Crystal & Space group & System & Theory & Remark & Result & observed \\
\hline
O6Pb3Si & R-3, rhombohedral & - & M11 & - & calculated E_gap 6.0 eV & - \\
Al5PtZn & P4/mmm, tetragonal & - & GGA-PBEsol & - & E_f -0.3 eV atom⁻¹ & - \\
Se3TeW2 & P3m1, trigonal & biaxially strained by +3% in the (0001) plane & optB88-vdW & - & ΔE vs. the undeformed cell 23.70 meV atom⁻¹; direction-averaged in-plane stress σip (positive for tension) 5.310 GPa & - \\
1T-HfS2 & P-3m1, trigonal & biaxially strained by +0.75% in the (0001) plane & r2SCAN+D3(BJ) & - & minimum optical phonon frequency ω_min at the Γ point (imaginary modes negative) 157.2 cm^-1; average lattice thermal conductivity at 300 K 12.99 W m⁻¹ K⁻¹; κ_lat ⊥ c at 300 K 18.19 W m⁻¹ K⁻¹; c-axis κ_lat at 300 K 2.604 W m⁻¹ K⁻¹; κl,avg (300 K, no isotope scattering) 13.09 W m⁻¹ K⁻¹ & - \\
rocksalt OSr & Fm-3m, cubic & -0.5% [110] uniaxial strain & GGA-PBEsol & - & V/N 17 Å3/atom & unstrained OSr (Fm-3m): volume 17.01 Å³/atom (diffraction) \\
full-Heusler AlFe2Ta & Fm-3m, cubic & biaxially strained by +2.4% in the (110) plane, cell otherwise fixed & HSE06 hybrid DFT & - & calculated E_gap 1.6 eV & - \\
BaO8V2Zr & P-3m1, trigonal & - & r2SCAN+rVV10 & - & average electron effective mass 1.12 mₑ & - \\
Y3Ir2Au & P4/mmm & - & MACE-MPA-0 (machine-learned potential) & without LO-TO splitting & highest optical phonon frequency at Γ 178 cm^-1 & - \\
C2GeSi & P-6m2, hexagonal & external pressure of 4.5 GPa & PBEsol+D3 & - & V/N 13 Å3/atom & - \\
Ca3Sn & Pm-3m & - & r2SCAN-L & doubtful: it includes the strain energy of another functional's geometry & E_f -0.5 eV atom⁻¹ & - \\
HfZrMoPd & P4mm & - & GGA-PBEsol & - & elastic constant C13 113.0 GPa; elastic constant C33 246.1 GPa; elastic constant C44 50.28 GPa; polarization-averaged intraband plasma energy 4.370 eV; basal-plane Drude plasma energy ħω_p 4.531 eV; intraband plasma energy for polarisation parallel to the c axis 4.028 eV & - \\
Al4At4SeTe3 & P1, triclinic & - & HSE06+D3 & - & calculated E_gap 2.0 eV & - \\